{"formula": "orthorhombic ordered PbZr0.5Ti0.5O3", "sg": "Pmm2", "case": "at 5 GPa", "xc": "GGA-PBEsol", "volume [Å³ per atom]": 13.1}
{"formula": "InGa2Al2As5", "sg": "I-4m2", "case": "+3% biaxial strain in the (001) plane", "xc": "revPBE", "volume [Å³ per atom]": 26.6}
{"formula": "CsBa2AsBr2", "sg": "P-6m2", "case": "+0.75% biaxial strain in the (0001) plane", "xc": "PET-OMAD-S+D3(BJ) (machine-learned potential)", "volume [Å³ per atom]": 38.1}
{"formula": "Ba3P2O8", "sg": "R-3m", "xc": "MACE-MPA-0 (machine-learned potential)", "volume [Å³ per atom]": 15.2, "experiment": "volume 14.54 Å³/atom (diffraction)"}
{"formula": "trigonal MoSTe", "sg": "P-3m1", "xc": "PBE+D3(BJ)", "volume [Å³ per atom]": 20.5}
{"formula": "monoclinic ordered TiSi0.5Ge0.5", "sg": "C2/m", "case": "+2.4% biaxial strain in the (001) plane", "xc": "r²SCAN", "volume [Å³ per atom]": 15.6}
{"formula": "orthorhombic Ni5AuSn2", "sg": "Amm2", "xc": "GGA-PBEsol", "volume [Å³ per atom]": 13.4}
{"formula": "NiAs", "sg": "F-43m", "xc": "revPBE", "volume [Å³ per atom]": 19.1, "experiment": "NiAs (P63/mmc): volume 14.07 Å³/atom (diffraction)"}